CdHg2Se5Zn2 (I-4m2, no. 119), -2% (001) biaxial strain by Stillinger-Weber (force field) (remark: without LO-TO splitting) → highest zone-center phonon 323 cm⁻¹
XA-type AlFeMn2 by r²SCAN (remark: doubtful) → formation energy -0.04 eV per atom
CuIn3Sb2Te2 (P-4m2, no. 115), -2% strain applied along the [100] axis by r²SCAN → lattice constant c 12.83 Å, density 5.793 g/cm³, mean distance to the nearest neighbour 2.731 Å, shortest distance from Cu to its first shell of neighbours 2.600 Å, longest distance from Cu to its first shell of neighbours 2.616 Å, mean transverse strain 0.572 %
InGaZnO4 (R3m) by GW (G₀W₀@r2SCAN) → calculated band gap 3.11 eV; vs experiment: InGaZnO4 (phase not stated): band gap = 3.4 eV
MgS4Zn3 (P3m1, no. 156), lattice parameters set to MgCd3S4 values by vdW-DF-cx → calculated band gap 1.73 eV; vs experiment: Zn0.75Mg0.25S (alloy, P63mc): band gap = 3.95 eV (film, 300 K, optical transmission)
AgAuMg2 (P4/mmm, no. 123) by LDA → calculated band gap 0.00 eV
GaAl2P3 (P3m1), -1.6% uniaxial strain along [0001] by r²SCAN → volume 20.2 Å³ per atom
O8SiSn6 (F-43m, no. 216), at p = 5 GPa by LDA → calculated smallest direct gap 1.359 eV
FeSi-type ruthenium monosilicide (P2_13, no. 198), -0.5% strain applied along the [110] axis by HSE06 → calculated band gap 0.73 eV; vs experiment: unstrained RuSi (P213): band gap = 0.26 eV (electrical transport)
BeTe2Zn (Pmn2_1, no. 31), under uniaxial strain of +2.4% in the [001] direction, other dimensions fixed by vdW-DF2 → energy relative to the unstrained cell 3.165 meV/atom, uniaxial stress, positive in tension 1.548 GPa
beta-Cu2HgI4 (I-42m), -3% uniaxial strain along [001] by LDA → energy relative to the unstrained cell 1.489 meV/atom, uniaxial stress, positive in tension -0.503 GPa
LaNiSi (I4_1md, no. 109) by HSE06 (remark: without LO-TO splitting) → highest zone-center phonon 302 cm⁻¹
Ca2HfN4Nb (P2/m, no. 10) by MACE-MPA-0 (machine-learned potential) → bulk modulus 168 GPa
CdMgS6Zn4 (P3m1, no. 156) by PET-OMAD-S (machine-learned potential) → shear modulus (Hill average) 25.93 GPa, Young's modulus (Hill average) 69.09 GPa, elastic constant C11 104.0 GPa, elastic constant C12 52.93 GPa, elastic constant C13 43.51 GPa, elastic constant C33 130.3 GPa
CaIn4La (Imm2, no. 44), -1% strain applied along the [100] axis by PBEsol → lowest optical phonon at the zone centre (negative if imaginary) 35.53 cm⁻¹
Ge3O8Ti (C2/m, no. 12) by r²SCAN → volume 9.6 Å³ per atom
CdMgO2 (I-42d, no. 122) by MVS → hole mass (harmonic mean over directions) 1.086 m_e
AlCdLiTe3 (Cm, no. 8) by SCAN (remark: doubtful: it includes the strain energy of another functional's geometry) → formation energy -0.68 eV per atom
Zr2Ni4ZnAl (P-3m1) by PBEsol → density of states within about 0.2 eV of the Fermi level 0.705 states/eV per atom, shear modulus (Hill average) 61.50 GPa, Young's modulus (Hill average) 163.8 GPa, elastic constant C11 250.1 GPa, elastic constant C12 128.4 GPa, elastic constant C13 112.8 GPa
IrPdO2 (R-3m) by r2SCAN+rVV10 → formation energy -0.52 eV per atom
C2LiO2 (C2/m, no. 12) by HSE06 (remark: without LO-TO splitting) → highest zone-center phonon 1903 cm⁻¹
hcp Al (P63/mmc), -1.6% uniaxial strain along [0001] by PBEsol (remark: without LO-TO splitting) → highest zone-center phonon 337 cm⁻¹
Au2CrO2 (P-3m1, no. 164) by r²SCAN (remark: without LO-TO splitting) → highest zone-center phonon 576 cm⁻¹
1T-platinum ditelluride, +0.5% strain applied along the [11-20] axis by LDA → lowest optical phonon at the zone centre (negative if imaginary) 101.7 cm⁻¹
AgAl3As2Te2 (P-4m2) by r2SCAN+rVV10 → calculated smallest direct gap 1.250 eV
TaZn2Si (P4/mmm) by optB88-vdW → formation energy 0.00 eV per atom
MgAg2Al2 (C2/m), at 4.5 GPa by PET-OMat-S (machine-learned potential) (remark: without LO-TO splitting) → highest zone-center phonon 366 cm⁻¹
GeScSe3 (Cmc2_1, no. 36) by OFR2 (remark: doubtful: it includes the strain energy of another functional's geometry) → formation energy -0.97 eV per atom
Cs2Pd2PtSe4 (Fmmm, no. 69), +0.75% (010) biaxial strain by r²SCAN (remark: without LO-TO splitting) → highest zone-center phonon 237 cm⁻¹
CsLi2RbS2 (P4mm, no. 99) by PBEsol+D4 → formation energy -1.28 eV per atom
NbPt (Amm2, no. 38) by r²SCAN → lowest optical phonon at the zone centre (negative if imaginary) 76.23 cm⁻¹
BaCaOSe (P63mc) by PBEsol → shear modulus (Hill average) 18.10 GPa, Young's modulus (Hill average) 48.21 GPa, elastic constant C11 69.15 GPa, elastic constant C12 37.02 GPa, elastic constant C13 38.73 GPa